Formula  Space group  System  Functional  Remark  Result  measured
Ti4CN  I-4m2  +0.5% biaxial strain in the (001) plane  optB88-vdW  -  density of states N(E) averaged over approximately EF ± 0.2 eV 0.550 states/eV per atom  -
Co7Ni  Pmm2  -  GGA-PBEsol  -  density of states N(E) averaged over approximately EF ± 0.2 eV 0.821 states/eV per atom; spin polarization P close to the Fermi level -60.38 %; largest local magnetic moment (spin contribution) 1.587 μ_B  -
AgCu2Sn  F-43m  -  r²SCAN  -  density of states N(E) averaged over approximately EF ± 0.2 eV 0.214 states/eV per atom; mean carrier speed at the Fermi energy 12.62 10⁵ m/s  -
DyFeCo4  P-6m2  -  GGA-PBEsol  doubtful  density of states N(E) averaged over approximately EF ± 0.2 eV 2.057 states/eV per atom  -
FeB-type TiSi  -  -2.4% biaxial strain in the (100) plane  GGA-PBE  -  density of states N(E) averaged over approximately EF ± 0.2 eV 0.323 states/eV per atom; elastic strain energy 16.64 meV/atom; mean in-plane stress σ∥ (positive = tensile) -7.018 GPa  -
Ag3In  P-3m1  -  WC  doubtful  density of states N(E) averaged over approximately EF ± 0.2 eV 0.270 states/eV per atom; mean carrier speed at the Fermi energy 11.71 10⁵ m/s  -
PdNi7  P2/m  -1.5% biaxial strain in the (001) plane  GGA-PBEsol  -  density of states N(E) averaged over approximately EF ± 0.2 eV 1.624 states/eV per atom; spin polarization P close to the Fermi level -77.78 %; largest local magnetic moment (spin contribution) 0.667 μ_B; elastic strain energy 7.498 meV/atom; mean in-plane stress σ∥ (positive = tensile) -7.365 GPa  -
TaMoB2  R-3m  -  GGA-PBE  -  density of states N(E) averaged over approximately EF ± 0.2 eV 0.329 states/eV per atom; mean carrier speed at the Fermi energy 5.182 10⁵ m/s  -
RhNi2Al6  C2/m  at 15 GPa  GGA-PBE  doubtful  density of states N(E) averaged over approximately EF ± 0.2 eV 0.385 states/eV per atom  -
NiSc  Pm-3m  -  DFT-LDA  doubtful: the k-mesh, or the interpolation on it, may be too coarse  density of states N(E) averaged over approximately EF ± 0.2 eV 0.620 states/eV per atom  -
rock-salt TiC  Fm-3m  -  DFT-LDA  -  density of states N(E) averaged over approximately EF ± 0.2 eV 0.148 states/eV per atom; Voigt–Reuss–Hill shear modulus 196.9 GPa; Hill Young's modulus EH 478.5 GPa; C11 583.8 GPa; C12 127.7 GPa; C44 178.5 GPa  shear modulus 182 GPa (cubic, polycrystal, 293 K, isotropic average from single-crystal data), Young's modulus 451 GPa (NaCl type, 298 K), C11 500 GPa, C12 110 GPa (single crystal), C44 175 GPa
Ta2NbCrN4  P3m1  -1.5% biaxial strain in the (11-20) plane  GGA-PBE  -  density of states N(E) averaged over approximately EF ± 0.2 eV 0.356 states/eV per atom; spin polarization P close to the Fermi level -12.35 %; largest local magnetic moment (spin contribution) 1.456 μ_B; elastic strain energy 6.329 meV/atom; mean in-plane stress σ∥ (positive = tensile) -5.053 GPa  -
Ti3Ni3Ga2B  Amm2  -  GGA-PBE  -  density of states N(E) averaged over approximately EF ± 0.2 eV 0.746 states/eV per atom  -
VMo2CrN4  P-6m2  +3.6% shear strain between [11-20] and [0001]  DFT-LDA  -  density of states N(E) averaged over approximately EF ± 0.2 eV 0.452 states/eV per atom; elastic strain energy 10.10 meV/atom; shear stress 10.17 GPa  -
RuCoNiGe6  P3m1  -  GGA-PBE  -  density of states N(E) averaged over approximately EF ± 0.2 eV 0.434 states/eV per atom  -
SrZn2N2  P2/m  -  DFT-LDA  doubtful: the average over energy may be far from the value at the Fermi level itself, and can even change the other way  density of states N(E) averaged over approximately EF ± 0.2 eV 0.207 states/eV per atom  -